We ran HSE06+D3 on CGa4Cl6O (R3m, rhombohedral) (pressure: 1 GPa) and found that its theoretical bandgap energy is 3.59 eV.
When ZnSiN2 (R3m) (on the lattice of ZnGeN2) is calculated with DFT-PBEsol, the theoretical bandgap energy is 0.25 eV.
When ScO2 (C2/m) (+1.2% biaxial strain in the (001) plane) is calculated with AM05, the theoretical bandgap energy is 3.33 eV.
When AgGaTe2 (I-42d) is measured, the band gap is 1.15 eV. We ran MN15 on silver gallium telluride (I-42d, tetragonal) and found that its theoretical bandgap energy is 2.22 eV.
When RbLiGeF6 (P312) is calculated with GW (G₀W₀@PBEsol), the theoretical bandgap energy is 10.85 eV.
When HfTi5Si4 (hafnium titanium silicide) (P4/m, tetragonal) is calculated with DFT-HSE06, the theoretical bandgap energy is 0.00 eV.
When C6H14S5 (C2, monoclinic) (pressure: 3 GPa) is calculated with DSH, the theoretical bandgap energy is 6.10 eV.
When Li7TaO6 (R3) (+2.25% shear strain between [0001] and [11-20]) is calculated with DFT-PBEsol, the theoretical bandgap energy is 4.40 eV.
We ran HSEsol on the Pd-Al-Pb compound Pd2AlPb3 (Fmm2, orthorhombic) and found that its theoretical bandgap energy is 0.00 eV.
We ran SCAN0 on MgHg3S4 (C2/m) (on the lattice of MgHg3Se4) and found that its theoretical bandgap energy is 2.27 eV.
In experiments on NaBiS2 (alloy, Fm-3m), the band gap is 1.4 eV (nanostructure, optical absorption). We ran mBEEF on sodium bismuth sulfide (Pm, monoclinic) and found that its theoretical bandgap energy is 1.57 eV.
We ran DFT-HSE06 on the Y-Fe-In compound YFeIn5 (P4/mmm, tetragonal) and found that its theoretical bandgap energy is 0.00 eV.
When Si5Ge3Sn2 (Cm, monoclinic) (uniaxial strain ε = +1.5% along [001]) is calculated with mBJ, the theoretical bandgap energy is 0.59 eV.
When CoCuAuNi2 (P4mm) (-1.6% biaxial strain in the (001) plane) is calculated with DFT-HSE06 (remark: doubtful: the cell isn't fully relaxed), the theoretical bandgap energy is 0.00 eV.
When Mo2Co3Si4 (molybdenum cobalt silicide) (Imm2, orthorhombic) is calculated with mBEEF, the theoretical bandgap energy is 0.00 eV.
When RaCd2P2 (radium cadmium phosphide) (P-3m1, trigonal) is calculated with DFT-r2SCAN, the theoretical bandgap energy is 0.95 eV.
When InGeS3 (C2/m, monoclinic) is calculated with HSE06+D3(BJ), the theoretical bandgap energy is 1.49 eV.
We ran DFT-HSE06 on C4H7I2NS2 (Cc, monoclinic) and found that its theoretical bandgap energy is 3.24 eV.
We ran DFT-PBEsol on ScNaV2O7 (scandium sodium vanadium oxide) (C2, monoclinic) (lattice parameters set to ScAgV2O7 values) and found that its theoretical bandgap energy is 3.07 eV.
When C2N4O4Te3 (C2/c, monoclinic) (uniaxial strain ε = +3% along [100]) is calculated with HSEsol, the theoretical bandgap energy is 1.25 eV.
We ran DFT-HSE06 on cubic tantalum monocarbide (uniaxial strain ε = -0.8% along [110]) and found that its theoretical bandgap energy is 0.00 eV.
When Ag2Cu2AlInGa2Se4Te4 (C2, monoclinic) ((100) plane strained biaxially by +2%, remaining dimensions unchanged) is calculated with DFT-HSE06, the theoretical bandgap energy is 1.10 eV.
When Cs2Rb2KCuBi2 (R-3m) is calculated with DFT-HSE06, the theoretical bandgap energy is 0.78 eV.
When Ba3Ga2Ge2 (Immm) is calculated with DFT-r2SCAN, the theoretical bandgap energy is 0.00 eV.
When NiGeO3 (R-3) is calculated with DFT-HSE06 (remark: doubtful: two programs disagree under PBEsol), the theoretical bandgap energy is 4.81 eV.
When NiNbO3 (nickel niobium oxide) (R-3c, rhombohedral) is calculated with DFT-HSE06, the theoretical bandgap energy is 0.00 eV.
When W2Mo2CrC5 (tungsten molybdenum chromium carbide) (Amm2, orthorhombic) (-4.5% biaxial strain parallel to (001)) is calculated with TPSS, the theoretical bandgap energy is 0.00 eV.
When MnRu5Si4 (manganese ruthenium silicide) (P4/mmm, tetragonal) is calculated with DFT-HSE06 (remark: not the ground state), the theoretical bandgap energy is 0.00 eV.
We ran r2SCAN+D3(BJ) on VMoS2Te2 (R3m) (on the lattice of WMoS2Te2) and found that its theoretical bandgap energy is 0.00 eV.
We ran DFT-HSE06 on lithium orthoantimonate (I4/mmm, tetragonal) and found that its theoretical bandgap energy is 3.66 eV.
When W2TiMoS8 (P3m1) (-0.8% biaxial strain in the (0001) plane) is calculated with BEEF-vdW, the theoretical bandgap energy is 0.00 eV.
We ran TPSSh on C5FeTe5 (C2/c, monoclinic) and found that its theoretical bandgap energy is 1.06 eV.